Within rVV10, I in No. 13 (under biaxial strain of -2% in the (001) plane) is found to have a unit cell dimension a of 4.353 Å, a lattice parameter b of 4.621 Å, a lattice constant c of 9.114 Å, a theoretical density of 5.052 g/cm³, a ⟨d$_{NN}$⟩ of 3.006 Å and a distance from iodine to the closest atom in its first coordination shell of 3.006 Å. When unstrained I2 (rhombic, Cmce) is measured, the density is 4.93 g/cm³.

Within PBEsol, MgSiO$_{3}$ post-perovskite (-2% axial strain in the [010] direction) (remark: without LO-TO splitting) is found to have an ω$_{max}$(Γ) of 807 cm⁻¹. Experiment gives unstrained MgSiO3 (R-3) a highest zone-centre phonon of 802 cm⁻¹ (powder, 293 K, Raman spectroscopy).

Ga$_{2}$In$_{2}$P$_{2}$SbAs in No. 3 was studied in r²SCAN, where its heat of formation equals -0.32 eV atom⁻¹.

BaCu2 in P6/mmm was studied in PET-OMat-S (machine-learned potential), where its G$_{Hill}$ equals 17.63 GPa, its Hill Young's modulus E$_{H}$ equals 46.35 GPa, its stiffness matrix element C11 equals 67.82 GPa, its stiffness matrix element C12 equals 34.74 GPa, its stiffness matrix element C13 equals 30.59 GPa and its stiffness matrix element C33 equals 51.82 GPa.

InAl3N4 in P3m1 (+2% uniaxial strain along [0001]) was studied in r²SCAN, where its strain energy equals 4.720 meV/atom and its uniaxial normal stress (compression negative) equals 6.702 GPa.

ordered Sr$_{0.5}$Ca$_{0.5}$Br in No. 166 (-1.5% axial strain in the [1$\bar{1}$00] direction) was studied in BLYP (remark: without LO-TO splitting), where its ω$_{max}$(Γ) equals 172 cm⁻¹.

NiTiGe in No. 189 was studied in r2SCAN-L, where its volume per atom equals 13.9 Å³ per atom.

HRhS$_{2}$ in No. 31 (under biaxial strain of -1% in the (010) plane) was studied in HSE06+D3 (remark: without LO-TO splitting), where its ω$_{max}$(Γ) equals 2673 cm⁻¹.

Within r²SCAN, TiPtAl in P63/mmc (+1.2% uniaxial strain along [11-20]) is found to have a ⟨ε$_{⊥}$⟩ of -0.383 %.

Within r²SCAN, cubic perovskite ZnRbF$_{3}$ is found to have a unit cell dimension a of 4.112 Å, a theoretical density of 4.964 g/cm³, a ⟨d$_{NN}$⟩ of 2.226 Å and an average distance between Rb and its 12 nearest neighbours of 2.908 Å. As measured, it has a = 4.11 Å (cubic perovskite, low-temperature phase).

NaHClBr in No. 8 (under biaxial strain of +0.75% in the (100) plane) was studied in PBEsol, where its static ε$_{r}$ equals 7.7.

Cu$_{3}$Ti in No. 123 was studied in vdW-DF-cx (remark: doubtful), where its DOS within ~0.4 eV of E$_{F}$ equals 1.327 states/eV per atom, its degree of spin polarisation around E$_{F}$ equals 14.44 % and its maximum local spin moment equals 0.587 Bohr magnetons.